DFT results

Formula & Space group & System & Theory & Result & measured \\
\hline
tetragonal ordered Hf0.5Ti0.5O2 & No. 109 & uniaxially strained by +1.2% along [001] & HSE06 & lattice constant a 6.641 Å; lattice constant c 6.246 Å; density 7.001 g/cm³; mean distance to the nearest neighbour 1.968 Å; shortest distance from O to its first shell of neighbours 1.930 Å; longest distance from O to its first shell of neighbours 2.091 Å & unstrained Hf0.5Ti0.5O2 (Pbcn): density 7.21 g/cm³ \\
CuC2NH2Br & P-1 & - & HSE06+D3 & lattice constant a 3.915 Å; lattice constant b 6.912 Å; lattice constant c 7.796 Å; density 3.129 g/cm³; mean distance to the nearest neighbour 1.452 Å; mean distance from Br to its 3 nearest neighbours 2.495 Å & a = 3.901, b = 6.928, c = 7.731 Å (120 K, X-ray diffraction, on the paper's own axes) \\
rhombohedral ordered AlAs0.6Sb0.4 & No. 160 & - & r2SCAN & lattice constant a 4.155 Å; lattice constant c 51.01 Å; density 3.939 g/cm³; mean distance to the nearest neighbour 2.502 Å & - \\
orthorhombic Ga1 Si1 Ti1 & No. 63 & biaxial ε∥ = +2.4%, (001) plane & r2SCAN & lattice constant a 3.733 Å; lattice constant b 13.92 Å; lattice constant c 3.561 Å; density 5.229 g/cm³; mean distance to the nearest neighbour 2.551 Å; shortest distance from Ga to its first shell of neighbours 2.580 Å & - \\
monoclinic Al1 B2 Ga1 N4 & No. 8 & - & r2SCAN & lattice constant a 10.49 Å; lattice constant b 2.842 Å; lattice constant c 5.007 Å; density 4.355 g/cm³; mean distance to the nearest neighbour 1.667 Å; β of the conventional cell 117.1 ° & - \\
tetragonal ordered Sn0.125Si0.875 & No. 121 & biaxial ε∥ = -2%, (001) plane & r2SCAN & lattice constant a 5.465 Å; lattice constant c 11.30 Å; density 3.102 g/cm³; mean distance to the nearest neighbour 2.364 Å; shortest distance from Sn to its first shell of neighbours 2.541 Å; longest distance from Sn to its first shell of neighbours 2.541 Å & - \\
NbZr2C & Cmcm & +2% biaxial strain in the (010) plane & PBEsol & lattice constant a 3.200 Å; lattice constant b 10.75 Å; lattice constant c 7.728 Å; density 7.181 g/cm³; mean distance to the nearest neighbour 2.358 Å; shortest distance from C to its first shell of neighbours 2.203 Å & - \\
6H-carborundum & No. 186 & external pressure of 5 GPa & r2SCAN & lattice constant a 3.056 Å; lattice constant c 15.00 Å; density 3.293 g/cm³; mean distance to the nearest neighbour 1.871 Å; shortest distance from Si to its first shell of neighbours 1.870 Å; longest distance from Si to its first shell of neighbours 1.880 Å & SiC (moissanite, P63mc) at ambient pressure: a = 3.08, c = 15.07 Å (6 formula units per cell); SiC (α (6H), P63mc) at ambient pressure: density 3.2 g/cm³ \\
tetragonal Ag1 Pd1 Y2 & No. 123 & biaxial ε∥ = +2%, (110) plane & r2SCAN & lattice constant a 3.548 Å; lattice constant c 7.335 Å; density 7.056 g/cm³; mean distance to the nearest neighbour 3.037 Å; shortest distance from Ag to its first shell of neighbours 3.131 Å; longest distance from Ag to its first shell of neighbours 3.668 Å & - \\
tetragonal MgTe (magnesium telluride) & No. 136 & - & r2SCAN & lattice constant a 7.794 Å; lattice constant c 4.641 Å; density 3.579 g/cm³; mean distance to the nearest neighbour 2.782 Å; shortest distance from Mg to its first shell of neighbours 2.782 Å; longest distance from Mg to its first shell of neighbours 2.817 Å & MgTe (wurtzite, P63mc): density 3.85 g/cm³ \\
rhombohedral B2 P1 Sb1 & No. 160 & external pressure of 4 GPa & r2SCAN & lattice constant a 3.434 Å; lattice constant c 16.92 Å; density 5.026 g/cm³; mean distance to the nearest neighbour 2.014 Å; shortest distance from B to its first shell of neighbours 1.912 Å; longest distance from B to its first shell of neighbours 2.270 Å & - \\
orthorhombic As3 La4 Pt4 Sb1 & No. 44 & - & r2SCAN & lattice constant a 4.419 Å; lattice constant b 16.48 Å; lattice constant c 7.686 Å; density 9.979 g/cm³; mean distance to the nearest neighbour 2.757 Å & - \\
rhombohedral Ag1 F6 Na1 & No. 148 & uniaxially strained by -1% along [1-100] & r2SCAN & lattice constant a 5.090 Å; lattice constant c 14.68 Å; density 3.678 g/cm³; mean distance to the nearest neighbour 1.943 Å; shortest distance from F to its first shell of neighbours 1.890 Å; longest distance from F to its first shell of neighbours 1.890 Å & - \\
anti-CdI2-type Ti2O & P-3m1 & - & r2SCAN & lattice constant a 2.957 Å; lattice constant c 4.820 Å; density 5.083 g/cm³; mean distance to the nearest neighbour 2.145 Å & a = 2.96 Å (anti-CdI2 type, 298 K), density 5 g/cm³ (hexagonal, X-ray density) \\
trigonal Pt4 S2 Se5 Te1 & No. 156 & - & r2SCAN+D3(BJ) & lattice constant a 3.723 Å; lattice constant c 20.78 Å; density 9.099 g/cm³; mean distance to the nearest neighbour 2.499 Å; shortest distance from S to its first shell of neighbours 2.442 Å; longest distance from S to its first shell of neighbours 2.443 Å & - \\
trigonal Ge1 Si4 Sn1 & No. 156 & uniaxially strained by -0.8% along [0001] & r2SCAN & lattice constant a 4.006 Å; lattice constant c 19.57 Å; density 3.708 g/cm³; mean distance to the nearest neighbour 2.403 Å; shortest distance from Si to its first shell of neighbours 2.334 Å; longest distance from Si to its first shell of neighbours 2.585 Å & - \\